[DFT (PBEsol)] TiWGe2Si2 (space group F222): a = 4.730 Å, lattice parameter b = 8.357 Å, unit cell dimension c = 8.698 Å, mass per unit volume = 8.367 g/cm^3, ⟨dNN⟩ = 2.554 Å, separation of the closest pair of atoms = 2.535 Å
[DFT (PBEsol)] triclinic ordered Si0.5Ge0.5 (space group No. 1): a = 3.935 Å, lattice parameter b = 6.799 Å, unit cell dimension c = 6.803 Å
[DFT (PBEsol)] rock-salt RbF: a = 5.610 Å, mass per unit volume = 3.930 g/cm^3, ⟨dNN⟩ = 2.805 Å, separation of the closest pair of atoms = 2.805 Å; vs observed: a = 5.63 Å (NaCl structure, x-ray diffraction), density 3.86 g/cm³ (halite type)
[DFT (PBEsol)] cubic ordered In0.75Ga0.25Sb (space group No. 215), Sn-for-Ga substitution, 1/4 substitution: a = 6.463 Å, avg. dopant–NN distance (4 neighbors) = 2.874 Å, atomic volume change ΔΩ/Ω0 = 2.027 %
[DFT (PBEsol)] Nb (space group I4/mmm), under +1.5% of biaxial strain in the (001) plane: a = 3.319 Å, unit cell dimension c = 3.219 Å
[DFT (PBEsol)] CdSnSb2 (space group R3m), In substituting for Cd, 1 in 7: a = 4.639 Å, unit cell dimension c = 22.26 Å, avg. dopant–NN distance (4 neighbors) = 2.809 Å, atomic volume change ΔΩ/Ω0 = 0.554 %
[r2SCAN meta-GGA] orthorhombic In2GaAs3 (space group No. 44), Si-for-As substitution (next to 2 Ga and 2 In), 1/15 substitution: a = 4.190 Å, lattice parameter b = 12.62 Å, unit cell dimension c = 5.987 Å, avg. dopant–NN distance (4 neighbors) = 2.497 Å, atomic volume change ΔΩ/Ω0 = -0.260 %
[r2SCAN meta-GGA] HfNbAlC (space group P-3m1): a = 3.188 Å, unit cell dimension c = 14.12 Å
[DFT (PBEsol)] Al2B3P5 (space group Cm): a = 11.63 Å, lattice parameter b = 3.414 Å, unit cell dimension c = 8.498 Å, mass per unit volume = 2.716 g/cm^3, ⟨dNN⟩ = 2.051 Å, β angle of the conventional unit cell = 119.0 degrees
[r2SCAN meta-GGA] tetragonal YC2 (space group No. 139): a = 3.677 Å, unit cell dimension c = 6.182 Å; vs observed: a = 3.664, c = 6.169 Å (diffraction)
[DFT (PBEsol)] rhombohedral NaBiSSe (space group No. 160), Sr-for-Na substitution, 1/7 substitution: a = 4.162 Å, unit cell dimension c = 20.39 Å, avg. dopant–NN distance (6 neighbors) = 3.000 Å, atomic volume change ΔΩ/Ω0 = 2.405 %
[DFT (PBEsol)] MnGeO3 ilmenite, B-for-Ge substitution, 1/8 substitution: a = 4.960 Å, unit cell dimension c = 14.30 Å, avg. dopant–NN distance (6 neighbors) = 2.123 Å, atomic volume change ΔΩ/Ω0 = -2.127 %
[DFT (PBE)] HfC, (110) film, about 10 Å thick: a = 3.286 Å, lattice parameter b = 4.647 Å, ⟨dNN⟩ = 2.227 Å, thickness between the outermost atoms = 8.058 Å
[DFT (PBE)] SrHg, (110)-cut slab, ca. 8 Å thick: a = 4.005 Å, lattice parameter b = 5.664 Å, ⟨dNN⟩ = 3.428 Å, thickness between the outermost atoms = 5.704 Å
[DFT (PBE)] triclinic In2Ga3AlSb6 (space group No. 1): a = 4.496 Å, lattice parameter b = 7.797 Å, unit cell dimension c = 11.89 Å
[DFT (PBEsol)] rhombohedral Zn3InAlO6 (space group No. 160): a = 3.250 Å, unit cell dimension c = 41.29 Å